compound	symmetry	system	functional	remark	result	experiment
RbIr2As2	I4/mmm	-	HSEsol	-	average volume per atom 21.9 Å³/atom	-
GaAlB2N4	R3m	+1% biaxial strain in the (0001) plane	r2SCAN50	-	computed energy band gap 7.04 eV	-
Sr2SnO3F2	P4/nmm	-	SevenNet-l3i5 (machine-learned potential)	without LO-TO splitting	ω_max(Γ) 653 1/cm	-
LaScCuSi2	I-4m2	-	DFT-PBEsol	-	softest optical mode frequency at q = 0 (negative if unstable) 113.8 1/cm; ab-plane electron-phonon resistivity at 300 K 68.05 uOhm cm; phonon resistivity ρph parallel to c at T = 300 K 33.17 uOhm cm; electron-phonon coupling constant λ 0.356; electronic mean free path ℓ at 300 K 4.747 nm	-
ordered Mg0.5Zn0.5La	P4/mmm	-	vdW-DF2	-	ΔHf -0.27 eV per atom	-
bcc tantalum metal	-	-	DFT-PBEsol	-	average volume per atom 17.7 Å³/atom	volume = 18.01 Å³/atom (diffraction)
KInS	P21/m	-	hybrid DFT (HSE06)	-	ΔHf -0.78 eV per atom	-
BeCdHgTe3	P3m1	-	DFT (r2SCAN)	-	softest optical mode frequency at q = 0 (negative if unstable) 22.62 1/cm; directionally averaged lattice thermal conductivity κL at 300 K 1.472 W/(m K); lattice thermal conductivity perpendicular to the c axis at 300 K 1.571 W/(m K); lattice contribution to the c-axis thermal conductivity at 300 K 1.274 W/(m K); mean κ_lat of the monoisotopic crystal at T = 300 K 1.482 W/(m K)	-